hexagonal Ir3Zr5 [P63/mcm, No. 193] by r²SCAN => volume 19.3 Å³ per atom [observed: Ir3Zr5 (P6122): volume 20.09 Å³/atom (diffraction)]
orthorhombic Sn9Eu5Li6 [Cmcm, No. 63] by r²SCAN => volume 26.0 Å³ per atom [observed: volume 26.21 Å³/atom (293 K, diffraction)]
tetragonal OsCsO4 [I41/a, No. 88] by r²SCAN => volume 21.6 Å³ per atom
monoclinic PuRbO3Cl [P21/m, No. 11] by r²SCAN => volume 20.9 Å³ per atom
hexagonal Bi2RuSc3Y3 [P-62m, No. 189] by r²SCAN+rVV10 => volume 25.4 Å³ per atom
monoclinic FeNiCuTe3 [P21/m, No. 11] by r²SCAN+rVV10 => volume 22.2 Å³ per atom
Rb2AuCdO [P21/m] by r²SCAN+rVV10 => volume 27.1 Å³ per atom
cubic Pb3Y [Pm-3m, No. 221] by r²SCAN => volume 28.7 Å³ per atom [observed: volume 28.05 Å³/atom (diffraction)]
cubic NiCaK2F6 [Fm-3m, No. 225] by r²SCAN+U => volume 14.8 Å³ per atom
hexagonal TlZnLa [P63/mmc, No. 194] by r²SCAN => volume 26.2 Å³ per atom
monoclinic NiSr3C4 [C2/m, No. 12] by r²SCAN => volume 18.1 Å³ per atom
tetragonal Sn4Pd3MnSr2 [P-4m2, No. 115] by r²SCAN => volume 23.6 Å³ per atom